* MgCdSe2 [R3m], fixed MgCdS2 cell: SevenNet-0+D3(BJ) (machine-learned potential) B0 92 GPa
* CaTiO3 [Pm-3m], fixed SrTiO3 cell: GGA-PBEsol B0 159 GPa; vs expt.: unstrained CaTiO3 (Pnma): bulk modulus 176 GPa
* hexagonal BN, uniaxial strain ε = -2% along [11-20]: LDA electron effective mass m* 0.52 m_0
* Zn2PbP2 [P-4m2]: PET-MAD-S 1.6 (machine-learned potential) (remark: without LO-TO splitting) highest phonon wavenumber at q = 0 (without LO–TO splitting) 260 1/cm
* TaAl12 [Im-3]: PET-OMat-S (machine-learned potential) polycrystalline shear modulus in the Voigt-Reuss-Hill approximation 35.07 GPa, VRH-averaged elastic modulus E 92.24 GPa, elastic stiffness coefficient c11 136.4 GPa, elastic stiffness coefficient c12 56.47 GPa, elastic stiffness coefficient c44 32.15 GPa
* 6H-ZnS, P63mc configuration 2 prior to optimization: GGA-PBEsol E − E(P63mc, form 1) -0.10 meV atom⁻¹
* HfZr3S8 [I-42m]: GGA-PBEsol directionally averaged hole effective mass (harmonic mean) 0.419 m_0
* Ta2GeTe [Imm2], +3% (010) biaxial strain: GGA-PBEsol electronic density of states near the Fermi level (within about 0.2 eV) 0.246 states/eV per atom, ⟨vF⟩ 3.940 10⁵ m/s, energy difference ΔE with respect to the unstrained lattice 22.88 meV atom⁻¹, average in-plane stress (tensile positive) 6.394 GPa
* PdNiGe2 [Pmn21], -0.75% (001) biaxial strain: GGA-PBEsol volume per atom 14.5 Å³/atom
* CSiO4 [C2221]: MACE-MPA-0 (machine-learned potential) volume per atom 10.6 Å³/atom
* AlIn2Ga3As6 [Cm], +2.4% [001]/[010] shear strain: GGA-PBE energy difference ΔE with respect to the unstrained lattice 1.616 meV atom⁻¹, τ 0.855 GPa
* FePtPdNi [Pmm2]: EAM (force field) lowest zone-center optical phonon frequency (negative if imaginary) 67.84 1/cm
* TaNbC2 [P-6]: LAK electronic density of states near the Fermi level (within about 0.4 eV) 0.458 states/eV per atom
* HfMoN2F2 [P-4m2]: TPSS volume per atom 11.0 Å³/atom
* hcp Nb: GGA-PBEsol electronic density of states near the Fermi level (within about 0.2 eV) 1.353 states/eV per atom, ⟨vF⟩ 4.925 10⁵ m/s, relative total energy (P6/mmm phase taken as zero) 102.0 meV atom⁻¹
* smithsonite (ZnCO3) [R-3c]: r²SCAN electron effective mass m* 0.69 m_0
* Y2Au2MgSn [P3m1]: revPBE ΔEf -0.69 eV per atom
* orthorhombic perovskite BaTiO3, +1% (001) biaxial strain: GGA-PBEsol maximum first-shell bond length around barium 2.903 angstrom, strain perpendicular to the (001) plane -0.489 %
* SiGe [Cm], (001) plane strained biaxially by +3.6%, remaining dimensions unchanged: GGA-PBEsol nearest-neighbor distance averaged over all atoms 2.439 angstrom, minimum distance from Ge to its nearest neighbors 2.429 angstrom, maximum first-shell bond length around germanium 2.529 angstrom
* CdCo4O5 [Cm]: GGA-PBEsol mean distance d_avg of the 4 nearest atoms from the Co site 1.914 angstrom
* Ge4S2SeTe [Cm], uniaxial strain ε = +3% along [001]: HSE06@PBE calculated lowest direct bandgap 0.523 eV
* TaNb2N3 [P-3m1]: vdW-DF electronic density of states near the Fermi level (within about 0.2 eV) 0.457 states/eV per atom
* γ-MoC [P-6m2]: MACE-MPA-0 (machine-learned potential) (remark: without LO-TO splitting) highest phonon wavenumber at q = 0 (without LO–TO splitting) 506 1/cm
* HfSSe [P3m1]: HSE06@PBE calculated lowest direct bandgap 1.908 eV
* HfZrTi2O8 [Pmm2], +4.5% [001]/[010] shear strain: MACE-MPA-0 (machine-learned potential) energy difference ΔE with respect to the unstrained lattice 2.100 meV atom⁻¹, τ 1.302 GPa
* Bi2S2ICl [Pmn21]: r2SCAN+D3(BJ) directionally averaged hole effective mass (harmonic mean) 0.957 m_0
* TlGaPAs [R3m]: PET-OMAD-S (machine-learned potential) lowest zone-center optical phonon frequency (negative if imaginary) 41.45 1/cm
* double perovskite Cs2NaLaCl6: GGA-PBEsol volume per atom 32.3 Å³/atom
* TaWCo6 [P-6m2]: PET-OMat-S (machine-learned potential) elastic stiffness coefficient c44 109.2 GPa
* SnSe2, 2D sheet, in-plane strain: +6%, biaxial: GGA-PBEsol electron effective mass m* 0.36 m_0
* zinc-blende GaN [F-43m]: PET-OMat-S (machine-learned potential) (remark: without LO-TO splitting) highest phonon wavenumber at q = 0 (without LO–TO splitting) 513 1/cm; vs expt.: highest zone-centre phonon 552 cm⁻¹
* In2AlGaO6 [Cm]: HSE06@PBE calculated VBM–CBM gap 2.98 eV